Computed values

At the optB88-vdW level, TiHf2O6 (space group C222) shows a volume of 22.9 Å³/atom. According to SevenNet-l3i5 (machine-learned potential), Au2In5 (space group I4/mmm) (external pressure of 8 GPa) has a volume of 21.1 Å³/atom. According to CHGNet 0.3.0 (machine-learned potential), Li2VNbO6 (space group R-3) has a volume of 10.4 Å³/atom. At the CHGNet 0.3.0 (machine-learned potential) level, Ti3Co3Si2Ge (space group P-6) (biaxially strained by +2% in the (0001) plane) shows a volume of 13.5 Å³/atom. At the CHGNet 0.3.0 (machine-learned potential) level, ordered Ga0.5Al1.5O3 (space group R3) shows a volume of 9.0 Å³/atom. As measured, unstrained BN (P63/mmc) has a volume of 9.04 Å³/atom (diffraction). According to rev-vdW-DF2, hexagonal BN (biaxially strained by -2.4% in the (0001) plane) has a volume of 8.5 Å³/atom. At the PET-OMat-S (machine-learned potential) level, PtCuSn2 (space group P-3m1) (biaxially strained by +2% in the (0001) plane) shows a volume of 20.6 Å³/atom. At the rigid-ion Morse (force field) level, ScAl3O6 (space group P-3m1) shows a volume of 9.5 Å³/atom. According to Stillinger-Weber (force field), Cd2Zn3S3Se2 (space group R3m) (ε_[0001] = +3%, uniaxial) has a volume of 23.3 Å³/atom. At the GFN1-xTB (tight binding) level, GeTi3O8 (space group P312) (ε_[0001] = -4.5%, uniaxial) shows a volume of 20.4 Å³/atom. At the rigid-ion Morse (force field) level, Sr3Zr2O7 (space group I4/mmm) shows a volume of 15.2 Å³/atom. According to DFT (PBE), ordered Al0.5In0.5N (space group P4/mmm) (external pressure of 3 GPa) has a volume of 10.9 Å³/atom.